Computed values

r2SCAN predicts that orthorhombic PtZnSn [Pnma] has a R at λ = 450 nm of 42 %, a R at λ = 550 nm of 67 %, a R at λ = 633 nm of 78 % and a R at λ = 650 nm of 79 %. r2SCAN predicts that cubic Nb6WGa [Pm-3] (remark: metallic, and in good metals electrons carry most of the heat) has a B/G of 2.52, a longitudinal elastic wave velocity (v_l) of 5.49 km s⁻¹, a transverse speed of sound of 2.80 km s⁻¹, an average speed of sound of 3.14 km s⁻¹, a Debye temperature (Θ_D) of 360 K and a κ_min of 0.92 W/m·K. r2SCAN gives tetragonal Mg3HfRh4 [P4/mmm] an unscreened intraband plasma energy of 5.25 eV, a lowest bare plasma energy over all polarisations of 5.17 eV, a ħω of the lowest plasmon of 14.94 eV, a Q_LSP (−ε′/ε″) at 633 nm of 0.14, a solar energy absorption of an opaque layer of 40 % and a visible transmittance T_vis at a film thickness of 10 nm of 26 %. r²SCAN+rVV10 predicts that rhombohedral germanium monoselenide (GeSe) [R-3m] has a G of 22.4 GPa, a Young's modulus E of 54.7 GPa, a ν of 0.22, a ρ of 5.28 g/cc, a bulk modulus of 26.0 GPa and an elastic anisotropy (universal index) of 3.3. In experiments on GeSe (Pnma), the bulk modulus is 37.9 GPa. In experiments on GeSe (orthorhombic, Pnma), the density is 5.52 g/cm³. r²SCAN shifted to the HSE06 gap gives orthorhombic PbCu3V2O8Cl2 [Ibam] a RI at 589 nm (along a) of 2.21, a refractive index along the b axis at 589 nm of 2.25 and a refractive index for 589 nm light polarised parallel to the c-axis of 2.30. When PbCu3V2O8Cl2 (Ibam) is measured, the refractive index is 2.35 (leningradite, single crystal, at 589 nm, greatest principal value). r2SCAN predicts that EuHg [Pm-3m] has a σ_abs/V for a small spherical nanoparticle in water at λ = 400–700 nm of 25 μm²/μm³ and a σ_abs/V for a small spherical nanoparticle in water at λ = 700–1350 nm of 5.9 μm²/μm³. r2SCAN gives monoclinic SnNb5Se8 [C2/m] a maximum ρλ over the transport axes of 153 ×10⁻¹⁶ Ω m². HSE06 predicts that Cs2CuMnI6 [I4/mmm] has a calculated minimum direct band gap of 0.88 eV.